crystal; space group; case; method; remark; result; measured
Ta2Mo; I4/mmm; neutral H interstitial, 27-atom cell; r2SCAN; -; maximum host-atom displacement Δr_max 0.059 Å; -
Au3Ag3Al2; P-62m; neutral Au-on-Ag antisite, 24-atom cell; r2SCAN; -; "mean radial displacement of the defect's first coordination shell (positive outward) 0.003 Å; maximum host-atom displacement Δr_max 0.049 Å"; -
AlGa₆InN₈; P3m1; neutral V_N defect (site 7 of 8), 48-atom cell; B1WC; doubtful: the k-mesh, or the interpolation on it, may be too coarse; "total spin magnetic moment of the cell 0.500 μB; highest spin moment of any atom 0.060 μB"; -
CaGeO₃ perovskite; Pnma; S_O defect (4-fold site), 1 in 24; PBEsol; -; substitutional energy 4.45 eV; -
MgZn2HgSe2Te2; Pm; -; MACE-MPA-0 (machine-learned potential); -; average volume per atom 29.5 Å3/atom; -
(100)-oriented CoMo₂Ni surface; I4/mmm; 7.4 Å film; r2SCAN; -; "near-Fermi-level density of states (DOS, window half-width ≈ 0.2 eV) 0.823 states/eV per atom; spin polarization around the Fermi energy 10.49 %; highest spin moment of any atom 1.584 μB"; -
CrB-type BNb; Cmcm; -; PET-OMat-S (machine-learned potential); -; average volume per atom 11.6 Å3/atom; volume 11.39 Å³/atom (diffraction)
Ca6Sn2O; Fm-3m; Pb substituting for Sn, 1 in 8; HSE06; -; "calculated largest energy gap near the Fermi level 0.677 eV; calculated occupied-unoccupied gap 0.677 eV"; -
AlN₂Sc; P4mm; Ti_Sc defect (site 1 of 3), 1 in 12; r2SCAN; -; "a 3.056 Å; unit-cell edge length c 12.69 Å; mean distance between the dopant and its 6 nearest neighbours 2.098 Å; relative change in mean atomic volume -1.045 %"; -
HgP₂; P6₃/mmc; Ag_Hg defect, 12.5% Ag; r2SCAN; -; calculated largest energy gap near the Fermi level 0.307 eV; -
BaMg₂S₃; Immm; -; WC; doubtful: it includes the strain energy of another functional's geometry; formation energy from the elements -1.80 eV/atom; -
MnFeIr2Co2Ga2; P-4m2; -; PBEsol+DMFT; -; "largest paramagnetic-state d-shell local moment at long times 3.577 μB; highest instantaneous on-site magnetic moment of the d electrons 3.743 μB"; -
CrN₄V₂W; P6̄m2; neutral Va_N defect (next to 3 Cr and 3 V), 32-atom cell; r2SCAN; -; near-Fermi-level density of states (DOS, window half-width ≈ 0.4 eV) 0.441 states/eV per atom; -
CoCuPt; I4mm; -; PBEsol; -; "vL (polycrystal) 4.952 km s⁻¹; speed of sound (shear waves, polycrystal) 2.607 km s⁻¹; θD^el 374.5 K"; -
(010)-oriented AuCdCs₂O surface; P2₁/m; 9.7 Å film; r2SCAN+D3(BJ); -; E_vac − E_CBM 1.84 eV; -
(100)-oriented CoLaO₃ surface; Pnma; 10.6 Å film; PBEsol; doubtful; workfunction 4.95 eV; -
Br₄H₂LiRb; I222; -; PBEsol; -; bulk modulus 12 GPa; -
CaPtP; P213; neutral P vacancy, 24-atom cell; PBEsol; doubtful: the average over energy may be far from the value at the Fermi level itself, and can even change the other way; near-Fermi-level density of states (DOS, window half-width ≈ 0.4 eV) 0.444 states/eV per atom; -
RuSi₃Th; I4mm; As_Si defect (4-fold site), 1 in 15; r2SCAN; -; near-Fermi-level density of states (DOS, window half-width ≈ 0.4 eV) 0.357 states/eV per atom; -
(001)-oriented Co₂Ni₂Pd surface; I4/mmm; 8.8 Å film; PBEsol; -; "near-Fermi-level density of states (DOS, window half-width ≈ 0.2 eV) 1.264 states/eV per atom; spin polarization around the Fermi energy -74.74 %; highest spin moment of any atom 1.795 μB"; -
RuTa; -; (010) thin film, about 10 Å thick; optB86b-vdW+SOC; -; workfunction 4.40 eV; -
CuO₄S; P2₁/m; two-dimensional crystal, 1 layer; HSE06+D3(BJ); not the ground state; highest spin moment of any atom 0.751 μB; -
S₇Se₃W₅; Cm; two-dimensional crystal, 2 layers; HSE06+D3(BJ); -; calculated energy band gap 1.84 eV; WS1.4Se0.6 (alloy, P63/mmc): optical gap 1.81 eV (1 layer, micro-photoluminescence peak)
Hf₂Se₁₀TiV₂; P3̄m1; neutral Liᵢ defect, 45-atom cell; HSE06+D3(BJ); -; "total spin magnetic moment of the cell 7.524 μB; highest spin moment of any atom 1.794 μB"; -